Relaxed structures from a DFT study of interstitial P in Al2O3 (R-3c)

They can include metastable forms, forms that only their symmetry keeps from distorting, and reference structures, such as a clean host or a free molecule. Many lattices were held, and may come from another functional.

A supercell with the defect (32 Al, 48 O and 1 P atoms, charge -1), relaxed in r2SCAN:
81
Lattice="-4.7539 -8.2341 0 -9.5079 0 0 -4.7539 -2.7447 -8.6536" pbc="T T T"
Al -11.912 -4.116 -8.456
Al -14.277 -8.182 -8.44
Al -9.477 -8.191 -8.438
Al -7.177 -4.042 -8.131
O -13.365 -9.531 -7.729
O -8.997 -4.174 -7.717
O -6.253 -2.448 -7.693
O -8.577 -9.569 -7.583
O -15.917 -8.33 -7.584
O -11.123 -8.187 -7.633
O -13.533 -6.718 -7.584
O -8.769 -6.714 -7.554
O -11.002 -5.466 -7.599
O -6.189 -5.534 -7.566
O -13.538 -4.215 -7.575
O -11.232 -2.611 -7.613
Al -9.613 -2.613 -6.865
Al -7.134 -6.886 -6.686
Al -11.898 -6.754 -6.742
Al -4.7 -2.734 -6.717
Al -11.614 -9.302 -6.357
Al -16.668 -9.597 -6.249
Al -14.239 -5.503 -6.249
Al -9.497 -5.46 -6.239
O -7.323 -3.939 -6.244
O -12.605 -8.032 -5.452
P -7.917 -2.637 -5.466
O -15.065 -9.668 -5.433
O -10.079 -9.668 -5.435
O -7.843 -8.183 -5.377
O -15.169 -6.873 -5.395
O -10.421 -6.866 -5.41
O -12.599 -5.593 -5.411
O -10.296 -4.059 -5.375
O -12.755 -2.744 -5.403
O -7.932 -5.839 -5.258
O -5.258 -4.059 -5.278
Al -14.25 -8.267 -4.586
Al -11.908 -4.134 -4.552
Al -9.474 -8.217 -4.534
Al -6.961 -4.39 -4.535
Al -11.875 -6.866 -4.1
Al -4.71 -2.749 -4.05
Al -7.137 -6.981 -4.039
Al -9.57 -2.874 -4.014
O -10.972 -8.265 -3.283
O -13.52 -6.992 -3.256
O -8.789 -1.288 -3.271
O -6.201 -8.279 -3.206
O -8.783 -7.037 -3.187
O -6.374 -5.473 -3.213
O -11.158 -5.404 -3.229
O -8.591 -4.201 -3.173
O -3.797 -4.135 -3.207
O -11.173 -2.873 -3.198
O -6.322 -2.915 -3.163
O -4.008 -1.281 -3.2
Al -9.515 -5.537 -2.387
Al -4.726 -5.511 -2.398
Al -7.133 -1.405 -2.444
Al -2.375 -1.396 -2.286
Al -9.513 -8.261 -1.904
Al -14.271 -8.243 -1.922
Al -11.888 -4.115 -1.901
Al -7.138 -4.112 -1.915
O -7.862 -8.357 -1.057
O -12.63 -8.342 -1.103
O -10.269 -6.761 -1.109
O -5.466 -6.722 -1.115
O -12.799 -5.488 -1.077
O -8.043 -5.479 -1.102
O -10.244 -4.234 -1.071
O -5.467 -4.225 -1.086
O -3.109 -2.654 -1.053
O -7.888 -2.631 -1.092
O -10.418 -1.369 -1.066
O -5.726 -1.371 -1.122
Al -11.9 -6.859 -0.252
Al -7.14 -6.851 -0.301
Al -4.772 -2.72 -0.268
Al -9.541 -2.726 -0.239

A supercell with the defect (64 Al, 96 O and 1 P atoms, charge -1), relaxed in r2SCAN:
161
Lattice="9.5079 -5.4894 -4.3268 0 10.9788 -4.3268 9.5079 5.4894 4.3268" pbc="T T T"
O 8.019 5.806 -7.708
Al 9.583 5.511 -6.725
Al 7.407 7.167 -6.372
Al 9.565 2.728 -6.255
Al 11.917 6.889 -6.251
O 6.973 4.319 -6.25
P 6.344 5.602 -5.467
O 6.412 8.448 -5.452
O 8.6 1.373 -5.406
O 11.208 2.618 -5.414
O 11.048 5.515 -5.406
O 8.947 6.812 -5.45
O 13.553 6.76 -5.411
O 15.905 8.343 -5.393
O 11.176 8.371 -5.416
O 9.035 4.176 -5.279
Al 9.528 0.014 -4.576
Al 11.915 4.118 -4.572
Al 4.743 8.205 -4.602
Al 14.255 8.262 -4.592
Al 7.33 3.858 -4.541
Al 9.554 8.263 -4.548
Al 9.542 -2.716 -4.136
Al 7.097 1.286 -4.056
Al 11.903 1.378 -4.096
Al 9.564 5.487 -4.058
Al 14.273 5.516 -4.089
Al 2.38 9.607 -4.094
Al 7.132 9.608 -4.095
Al 11.884 9.603 -4.104
Al 4.698 5.334 -4.011
Al 16.602 9.693 -3.809
O 14.773 9.547 -3.375
O 10.471 -4.084 -3.264
O 7.889 -2.682 -3.321
O 10.253 -1.245 -3.262
O 12.811 0.01 -3.262
O 12.634 2.86 -3.264
O 15.184 4.127 -3.278
O 5.468 6.942 -3.277
O 3.301 8.235 -3.251
O 8.051 8.211 -3.268
O 12.762 8.215 -3.256
O 5.486 9.484 -3.26
O 3.119 11.09 -3.254
O 12.527 11.121 -3.283
O 8.075 0.014 -3.235
O 5.462 1.217 -3.198
O 10.254 1.269 -3.247
O 3.088 2.838 -3.219
O 7.886 2.767 -3.2
O 10.48 4.115 -3.205
O 7.954 5.318 -3.158
O 3.077 5.358 -3.226
O 12.634 5.383 -3.242
O 0.751 6.971 -3.246
O 10.248 6.979 -3.23
O 14.995 6.997 -3.23
O 17.592 8.191 -3.248
O 0.743 9.501 -3.239
O 10.232 9.5 -3.246
O 7.851 11.084 -3.243
O 5.674 12.344 -3.232
O 5.67 4.029 -3.143
Al 14.145 11.13 -2.537
Al 11.894 -1.356 -2.417
Al 7.097 -1.269 -2.409
Al 4.738 2.701 -2.36
Al 9.54 2.739 -2.375
Al 14.275 2.752 -2.439
Al 7.136 6.818 -2.433
Al 16.634 6.845 -2.371
Al 2.396 6.861 -2.405
Al 11.889 6.859 -2.396
Al 4.76 10.967 -2.407
Al 9.488 10.976 -2.402
Al 16.657 4.113 -1.955
Al 4.731 -0.006 -1.916
Al 9.518 0.005 -1.923
Al 14.262 0.012 -1.928
Al 2.381 4.112 -1.918
Al 7.121 4.098 -1.897
Al 11.89 4.124 -1.927
Al 4.764 8.229 -1.946
Al 9.494 8.221 -1.92
Al 14.245 8.263 -1.919
Al 7.119 12.37 -1.902
Al 11.809 12.385 -1.925
O 15.719 2.768 -1.158
O 3.821 -1.372 -1.086
O 8.6 -1.36 -1.079
O 13.312 -1.357 -1.123
O 1.646 -0.095 -1.083
O 6.4 -0.074 -1.083
O 11.146 -0.097 -1.094
O 15.9 -0.099 -1.082
O 4.023 1.475 -1.065
O 8.788 1.475 -1.063
O 13.502 1.503 -1.128
O 1.469 2.751 -1.089
O 10.962 2.752 -1.081
O 4.019 3.996 -1.058
O 8.776 3.984 -1.055
O 13.531 4.023 -1.098
O 18.316 4.038 -1.12
O 15.92 5.523 -1.066
O 1.66 5.602 -1.085
O 6.403 5.595 -1.083
O 11.151 5.595 -1.077
O 3.857 6.849 -1.1
O 8.584 6.856 -1.076
O 13.32 6.858 -1.08
O 6.407 8.112 -1.109
O 11.127 8.11 -1.072
O 4.045 9.717 -1.095
O 8.767 9.713 -1.097
O 6.214 10.98 -1.086
O 10.935 10.98 -1.086
O 8.772 12.239 -1.077
O 13.422 12.303 -1.123
O 11.119 13.863 -1.085
O 6.215 2.73 -1.036
O 13.452 9.665 -1.048
O 15.83 7.903 -0.948
Al 11.866 1.387 -0.259
Al 16.617 1.4 -0.321
Al 7.121 9.599 -0.261
Al 2.384 1.376 -0.234
Al 7.138 1.376 -0.211
Al 4.762 5.482 -0.237
Al 9.501 5.483 -0.232
Al 14.251 5.502 -0.245
Al 11.833 9.589 -0.245
Al 9.469 13.749 -0.243
Al 14.231 2.793 0.184
Al 7.135 6.852 0.225
Al 11.876 6.859 0.24
Al 9.497 10.996 0.237
Al 4.773 2.751 0.267
Al 9.485 2.756 0.26
O 15.156 1.458 0.91
O 12.581 2.659 1.048
O 7.861 8.353 1.049
O 10.393 1.387 1.091
O 3.123 2.642 1.085
O 7.853 2.635 1.111
O 5.49 4.236 1.097
O 10.226 4.236 1.084
O 14.968 4.247 1.07
O 8.044 5.49 1.091
O 12.787 5.49 1.082
O 5.487 6.755 1.062
O 10.233 6.751 1.075
O 10.417 9.61 1.066
O 7.855 10.871 1.076
Al 11.867 4.128 1.918
Al 9.507 8.239 1.893
Al 7.129 4.121 2.016
Al 9.495 5.502 2.412
O 8.783 7.032 3.191
O 8.589 4.142 3.261

A supercell with the defect (32 Al, 48 O and 1 P atoms, charge -1), relaxed in HSE06:
81
Lattice="-4.7509 -8.2288 0 -9.5018 0 0 -4.7509 -2.7429 -8.6486" pbc="T T T"
Al -11.903 -4.103 -8.46
Al -14.268 -8.164 -8.443
Al -9.469 -8.174 -8.44
Al -7.17 -4.029 -8.127
O -11.001 -10.668 -7.694
O -13.356 -9.511 -7.736
O -8.987 -4.161 -7.719
O -8.571 -9.552 -7.586
O -15.906 -8.314 -7.588
O -11.115 -8.171 -7.636
O -13.523 -6.701 -7.589
O -8.762 -6.699 -7.557
O -6.184 -5.518 -7.568
O -10.992 -5.45 -7.603
O -13.527 -4.202 -7.58
O -11.224 -2.599 -7.618
Al -9.607 -2.595 -6.876
Al -7.128 -6.872 -6.69
Al -11.888 -6.736 -6.747
Al -4.695 -2.723 -6.721
Al -11.601 -9.282 -6.357
Al -16.656 -9.58 -6.251
Al -14.229 -5.489 -6.252
Al -9.488 -5.444 -6.241
O -7.32 -3.924 -6.238
O -12.595 -8.015 -5.457
P -7.916 -2.622 -5.477
O -15.054 -9.65 -5.438
O -10.07 -9.652 -5.438
O -7.836 -8.167 -5.381
O -15.158 -6.858 -5.4
O -10.413 -6.851 -5.416
O -12.589 -5.578 -5.416
O -10.286 -4.047 -5.377
O -12.746 -2.732 -5.408
O -7.925 -5.827 -5.262
O -5.253 -4.045 -5.283
Al -14.239 -8.252 -4.592
Al -11.898 -4.122 -4.559
Al -9.466 -8.201 -4.54
Al -6.954 -4.38 -4.538
Al -11.866 -6.851 -4.105
Al -4.704 -2.737 -4.055
Al -7.13 -6.968 -4.043
Al -9.562 -2.863 -4.016
O -10.963 -8.25 -3.29
O -13.51 -6.977 -3.262
O -8.783 -1.276 -3.278
O -6.196 -8.264 -3.211
O -8.776 -7.023 -3.193
O -6.368 -5.461 -3.219
O -11.15 -5.39 -3.235
O -8.581 -4.189 -3.182
O -3.793 -4.123 -3.213
O -11.164 -2.861 -3.203
O -6.32 -2.904 -3.176
O -4.004 -1.27 -3.206
Al -7.128 -1.394 -2.455
Al -9.507 -5.523 -2.396
Al -4.721 -5.498 -2.405
Al -2.373 -1.385 -2.29
Al -14.26 -8.228 -1.928
Al -9.505 -8.246 -1.91
Al -11.879 -4.102 -1.907
Al -7.132 -4.099 -1.92
O -12.62 -8.327 -1.111
O -7.856 -8.342 -1.064
O -10.262 -6.747 -1.118
O -5.461 -6.707 -1.122
O -12.79 -5.474 -1.084
O -8.036 -5.464 -1.111
O -10.235 -4.221 -1.079
O -5.461 -4.211 -1.094
O -7.882 -2.619 -1.101
O -3.105 -2.642 -1.06
O -10.409 -1.357 -1.074
O -5.721 -1.361 -1.131
Al -11.891 -6.844 -0.261
Al -7.136 -6.836 -0.31
Al -4.766 -2.708 -0.277
Al -9.534 -2.712 -0.248

A supercell with the defect (32 Al, 48 O and 1 P atoms, charge -1), relaxed in PBEsol:
81
Lattice="-4.7727 -8.2666 0 -9.5455 0 0 -4.7727 -2.7555 -8.6721" pbc="T T T"
Al -14.33 -8.206 -8.46
Al -9.511 -8.212 -8.46
Al -11.957 -4.121 -8.48
Al -7.206 -4.048 -8.162
O -11.051 -10.714 -7.718
O -13.406 -9.558 -7.743
O -11.167 -8.205 -7.665
O -9.037 -4.176 -7.749
O -8.609 -9.597 -7.607
O -15.977 -8.356 -7.606
O -13.586 -6.732 -7.608
O -8.801 -6.726 -7.579
O -11.039 -5.475 -7.625
O -6.212 -5.545 -7.589
O -13.59 -4.224 -7.6
O -11.276 -2.61 -7.635
Al -9.648 -2.617 -6.882
Al -11.94 -6.767 -6.767
Al -7.16 -6.904 -6.71
Al -4.721 -2.737 -6.741
Al -11.664 -9.329 -6.387
Al -16.734 -9.627 -6.268
Al -14.296 -5.515 -6.268
Al -9.525 -5.463 -6.26
O -7.365 -3.949 -6.266
O -10.118 -9.697 -5.456
O -12.653 -8.051 -5.473
P -7.943 -2.629 -5.469
O -15.123 -9.7 -5.447
O -7.871 -8.204 -5.396
O -15.229 -6.89 -5.412
O -10.462 -6.879 -5.432
O -12.648 -5.605 -5.43
O -10.333 -4.057 -5.4
O -12.809 -2.745 -5.422
O -7.962 -5.858 -5.273
O -5.281 -4.062 -5.299
Al -14.302 -8.291 -4.607
Al -9.512 -8.237 -4.557
Al -6.989 -4.402 -4.553
Al -11.955 -4.14 -4.573
Al -7.162 -7.002 -4.05
Al -11.92 -6.882 -4.115
Al -4.729 -2.747 -4.066
Al -9.611 -2.872 -4.027
O -11.012 -8.285 -3.298
O -13.572 -7.011 -3.271
O -8.823 -1.282 -3.286
O -6.22 -8.304 -3.22
O -8.817 -7.055 -3.199
O -6.4 -5.487 -3.222
O -11.201 -5.411 -3.245
O -8.62 -4.207 -3.192
O -3.81 -4.139 -3.222
O -11.221 -2.874 -3.212
O -6.344 -2.919 -3.176
O -4.023 -1.272 -3.216
Al -7.16 -1.401 -2.464
Al -9.551 -5.547 -2.403
Al -4.742 -5.522 -2.415
Al -2.385 -1.39 -2.302
Al -14.325 -8.265 -1.93
Al -9.55 -8.283 -1.913
Al -11.933 -4.12 -1.909
Al -7.163 -4.118 -1.923
O -12.675 -8.367 -1.114
O -7.89 -8.381 -1.067
O -10.306 -6.776 -1.116
O -5.483 -6.737 -1.125
O -12.848 -5.5 -1.087
O -8.076 -5.49 -1.112
O -10.281 -4.242 -1.082
O -5.483 -4.234 -1.098
O -3.117 -2.65 -1.06
O -7.918 -2.63 -1.104
O -10.461 -1.363 -1.073
O -5.751 -1.367 -1.135
Al -11.945 -6.876 -0.262
Al -7.165 -6.866 -0.315
Al -4.791 -2.721 -0.282
Al -9.577 -2.727 -0.25
